First-principles data

Compound	Symmetry	System	Method	Remark	Result	experimental value
InBN2	I-42d	-	PBE	doubtful	hole effective mass (harmonic mean over directions) 0.910 m₀	-
CrSi2	P6422	+2.4% uniaxial strain along [0001], other dimensions held	r2SCAN	-	mean nearest-neighbour distance 2.496 Å; smallest first-neighbour distance of silicon 2.495 Å; longest Si–X distance (X = first-shell neighbor) 2.526 Å	-
HfZrS₄	-	two-dimensional crystal, +6% biaxial strain in its plane	PBEsol	doubtful: the result may have an error that comes from the set-up or the analysis	electron effective mass m* 0.59 m₀	-
Si₃Ge₂Sn	P3m1	+1.2% biaxial strain in the (0001) plane	PBEsol	-	strain along the (0001) plane normal -0.520 %	-
kesterite-type Cu₂ZnSnSe₄	-	+2.4% biaxial strain in the (001) plane	PET-MAD-S 1.6 (machine-learned potential)	-	strain energy per atom 5.086 meV/atom; average in-plane stress (σxx + σyy)/2 (tensile > 0) 1.443 GPa	-
Al₃PAsSb	Imm2	-	PBE	doubtful	static k value 12.2	-
Dy₆Ni₁₃Zn₄	Im3̄m	-	PBE	-	length of lattice vector a 8.933 Å	-
InAlN2	P3m1	-	PBEsol	-	volume 12.9 Å³ per atom	-
NbMoCo6	P-6m2	at 2.5 GPa	PET-OMat-S (machine-learned potential)	-	volume 11.6 Å³ per atom	-
Pb2HfTiO6	P4/mmm	-	r2SCAN	-	hole effective mass (harmonic mean over directions) 0.480 m₀	-
Nb₂Se₃Te	P3m1	at 4 GPa	rev-vdW-DF2	-	length of lattice vector a 3.440 Å; lattice constant c 12.61 Å; crystal density 7.072 g/cm^3; mean nearest-neighbour distance 2.619 Å; mean bond length between the Nb site and its 6 nearest neighbours 2.637 Å	-
half-Heusler YNiBi	-	+3% biaxial strain in the (001) plane, other dimensions held	LDA (VWN)	doubtful: the gap is so narrow that the bands may be crossed or inverted	calculated band gap Eg 0.07 eV	-
In₂TaNbP₄I₄	-	two-dimensional crystal	LDA	doubtful	E_vac − E_CBM 5.45 eV	-
GaVC2	P3m1	+1.2% biaxial strain in the (0001) plane	PBEsol	doubtful	volume 11.9 Å³ per atom	-
Al₃GaSe₄	I422	at 3 GPa	revPBE	-	near-Fermi-level density of states (DOS, window half-width ≈ 0.2 eV) 0.053 states/eV per atom	-
Zr5Al2C3	R-3m	-2.4% uniaxial strain along [0001]	optB88-vdW	-	near-Fermi-level density of states (DOS, window half-width ≈ 0.2 eV) 0.289 states/eV per atom	-
WMo3Ir2Pt2	Pmm2	-	AM05	-	near-Fermi-level density of states (DOS, window half-width ≈ 0.2 eV) 0.512 states/eV per atom	-
hexagonal diamond Sn	P6₃/mmc	-	PET-OMat-S (machine-learned potential)	-	min. optical phonon freq. at Γ (imag. as negative) 29.84 cm^-1	-
LaAlO₃	I4/mcm	+1.5% uniaxial strain along [001]	PET-MAD-S 1.6 (machine-learned potential)	without LO-TO splitting	maximum zone-center phonon frequency (no LO-TO splitting) 762 cm^-1	-
LiAlS₂	R3m	on the lattice of LiAlSe2	PBE+D3(BJ)	-	electron effective mass m* 0.27 m₀	-
RbNa₂Ni₃F₉	P6₃/mmc	-	PBE+U	-	magnetic moment per atom 0.00 μB per atom	-
Ni₃Sb	R3̄m	-	PBE	-	E_form 0.38 eV/atom	Ni3Sb (δ, Pmmn): formation enthalpy -75.3 kJ/mol
TaWMoS₆	-	two-dimensional crystal, -1.2% biaxial strain in its plane	r2SCAN	-	min. optical phonon freq. at Γ (imag. as negative) 96.50 cm^-1	-
LiBO2	P21/c	at 2 GPa	PBEsol	-	length of lattice vector a 5.919 Å; lattice parameter b 4.353 Å; lattice constant c 6.155 Å; crystal density 2.366 g/cm^3; mean nearest-neighbour distance 1.492 Å; smallest first-neighbour distance of boron 1.331 Å	LiBO2 (P21/c) at ambient pressure: density 2.18 g/cm³; LiBO2 (monoclinic, infinite BO2 chains, P21/c): a = 5.853, b = 4.346 Å (single crystal, P2_1/c setting, single-crystal XRD, on the paper's own axes)